* AlIn2GaP4 [Pm]: GGA-PBEsol volume 22.7 Å³ per atom
* GeSi3C3Sn [Pmm2]: GGA-PBEsol volume 13.8 Å³ per atom
* YScTa2O8 [P1]: GGA-PBEsol volume 11.3 Å³ per atom
* FeCo3 [C2/c]: GGA-PBEsol volume 10.6 Å³ per atom
* Ge4HfSn2SiO16 [P1]: GGA-PBEsol volume 16.5 Å³ per atom
* Al4AsPSb2 [Pm]: PW91 volume 25.8 Å³ per atom
* Al3P2As [Imm2]: PET-MAD-S 1.6+D3(BJ) (machine-learned potential) volume 21.0 Å³ per atom
* ordered Ge0.5Si0.5O2 [Pmn21]: rigid-ion Morse (force field) volume 8.9 Å³ per atom
* Sc2Ge2S5 [P-3m1]: LDA volume 19.4 Å³ per atom
* Bi4AsTe4I [C2/m]: GGA-PBE volume 35.8 Å³ per atom
* MgZnO2 [R-3m]: GGA-PBEsol volume 9.5 Å³ per atom
* ordered Li2Se0.75S0.25 [Pm-3m]: WC volume 17.4 Å³ per atom
* tin antimonide [I-4m2]: GGA-PBEsol volume 27.7 Å³ per atom; vs measured: SnSb (Fm-3m): volume = 28.79 Å³/atom (diffraction)
* antimony(III) telluride [R-3m]: PBE+D3(BJ) volume 31.4 Å³ per atom; vs measured: volume = 31.24 Å³/atom (diffraction)
* chalcopyrite cadmium tin arsenide: LDA volume 27.1 Å³ per atom
* Hf3ScN4 [Pm-3m]: r²SCAN volume 11.5 Å³ per atom
* Al2CS [R-3m]: rev-vdW-DF2 volume 12.2 Å³ per atom
* ordered Hf0.25Ti0.75O2 [Immm]: GGA-PBE volume 11.1 Å³ per atom
* ordered GaSb0.25As0.75 [P-43m]: MACE-MPA-0+D3(BJ) (machine-learned potential) volume 24.2 Å³ per atom
* TaWMoS6 [Cm]: PBE+D3(BJ) volume 17.6 Å³ per atom
* AlB3P4 [P-43m]: LAK volume 14.0 Å³ per atom
* Lu2YN3 [Immm]: GGA-PBE volume 13.9 Å³ per atom
* rock-salt sodium fluoride [Fm-3m]: GGA-PBEsol volume 12.4 Å³ per atom; vs measured: volume = 12.49 Å³/atom (341 K, diffraction)
* cuprite copper(I) oxide: PET-OMat-S+D3(BJ) (machine-learned potential) volume 12.7 Å³ per atom; vs measured: volume = 12.96 Å³/atom (diffraction)